Computed values

| formula | space group | case | theory | volume [Å³ per atom] | observed |
|---|---|---|---|---|---|
| rutile titanium dioxide | - | +1.5% biaxial strain in the (001) plane | Buckingham (force field) | 10.3 | unstrained TiO2 (P42/mnm): volume = 10.41 Å³/atom (diffraction) |
| orthorhombic Nb6SiC2N3 | Amm2, no. 38 | +1.6% uniaxial strain along [001] | r²SCAN | 12.2 | - |
| HfGa2-type Al2Ti | - | at 4 GPa | GGA-PBE | 15.4 | Al2Ti (Cmmm) at ambient pressure: volume = 16.09 Å³/atom (diffraction) |
| monoclinic Ga6ZnSiN8 | Pm, no. 6 | at 3 GPa | GFN1-xTB (tight binding) | 12.4 | - |